Computed values

Formula	Symmetry	Case	Functional	Remark	Result	experiment
monoclinic Cu₅Au	No. 10	-	r²SCAN	-	cell length a 3.687 Å; unit-cell edge length b 3.692 Å; lattice parameter c 5.807 Å; theoretical density 11.38 g/cc; mean NN distance 2.543 Å; average nearest-neighbor distance around Au (CN = 12) 2.636 Å	-
Ru2Al3	I4/mmm	+2% uniaxial strain along [100]	r2SCAN+rVV10+SOC	-	N(E) within ~0.2 eV of E_F 0.244 states/eV per atom; elastic strain energy 4.499 meV/atom; stress along the uniaxial loading direction (positive for tension) 5.370 GPa	-
tetragonal LuYRu₂Si₂	No. 99	-	GGA-PBEsol	without LO-TO splitting	highest phonon wavenumber at q = 0 (without LO–TO splitting) 359 1/cm	-
C54 TiGe₂	-	+0.5% isotropic strain within the (001) plane	HSE03	without LO-TO splitting	highest phonon wavenumber at q = 0 (without LO–TO splitting) 318 1/cm	-
orthorhombic MgCdZn₄Se₂Te₄	No. 21	applied [100]–[010] shear of +3.6%	GGA-PBEsol	-	elastic strain energy 2.713 meV/atom; shear stress σ_s 0.872 GPa	-
monoclinic InMoO₄F	No. 12	[001] axis strained uniaxially by -3%	GGA-PBEsol	-	lowest zone-center optical phonon frequency (negative if imaginary) 22.94 1/cm; average high-frequency dielectric constant 3.067; direction-averaged n(0) 1.751	-
monoclinic ScVO₄	No. 13	-	LDA	-	volume 9.7 Å³/atom	ScVO4 (I41/amd): volume = 11.72 Å³/atom (diffraction)
rhombohedral ZnInPS	No. 160	keeping the ZnGaPS lattice	r²SCAN	-	calculated electronic band gap 1.42 eV	-
tetragonal ordered Mg₀.₇₅Zn₀.₂₅S	No. 121	-	GGA-PBEsol	without LO-TO splitting	highest phonon wavenumber at q = 0 (without LO–TO splitting) 350 1/cm	-
AlB2-type TiB₂	-	-	WC	-	volume 8.5 Å³/atom	volume = 8.59 Å³/atom (diffraction)
tetragonal PdAuIn₄	No. 123	-	LDA	-	N(E) within ~0.2 eV of E_F 0.349 states/eV per atom	-
trigonal RuMoSi₄C₆	No. 156	-	OFR2	-	volume 11.1 Å³/atom	-
monoclinic La₂C₂P₄ClF	No. 6	-	r2SCAN+SOC	doubtful: the gap is so narrow that the bands may be inverted	harmonic average of the effective mass of holes over crystal directions 0.301 m₀	-
trigonal YScInN₃	No. 156	-1.5% isotropic strain within the (101̄0) plane	HSE	-	calculated electronic band gap 2.17 eV	-
monoclinic ordered SnS₀.₅Se₀.₅Te	No. 5	-	vdW-DF3-opt1	-	harmonic average of the effective mass of holes over crystal directions 0.223 m₀	-
WNi3	I4/mmm	-	AM05	-	volume 11.4 Å³/atom	-
cubic BAs	F-43m	-	M05-2X	-	calculated minimum direct energy gap 6.284 eV	smallest direct gap = 4.12 eV (298 K, ellipsometry)
rhombohedral Na₂InYI₆	No. 146	-	HSE	-	calculated electronic band gap 3.41 eV	-
rhombohedral CrB₃	No. 166	-	GGA-PBEsol	-	N(E) within ~0.2 eV of E_F 0.190 states/eV per atom	-
hexagonal NbIr₃	No. 194	-	MACE-MPA-0 (machine-learned potential)	-	E_f -0.56 eV atom⁻¹	-
NaRhTe2	R3m	-	PET-OMat-S (machine-learned potential)	-	G_VRH 11.87 GPa; aggregate Young's modulus Y (VRH) 32.29 GPa; C11 82.40 GPa; C12 40.61 GPa; C13 27.47 GPa; C33 34.79 GPa	-
Nb4ZnAlC2	P-6m2	-	GGA-PBEsol	-	N(E) within ~0.2 eV of E_F 0.449 states/eV per atom; G_VRH 105.3 GPa; aggregate Young's modulus Y (VRH) 263.4 GPa; C11 331.2 GPa; C12 97.48 GPa; C13 116.6 GPa	-
AgCuAl4	P4/mcc	-	HSE	-	N(E) within ~0.4 eV of E_F 0.274 states/eV per atom	-
orthorhombic Zr₂Hf₂CoIrSi₄	No. 21	-	r²SCAN	without LO-TO splitting	highest phonon wavenumber at q = 0 (without LO–TO splitting) 520 1/cm	-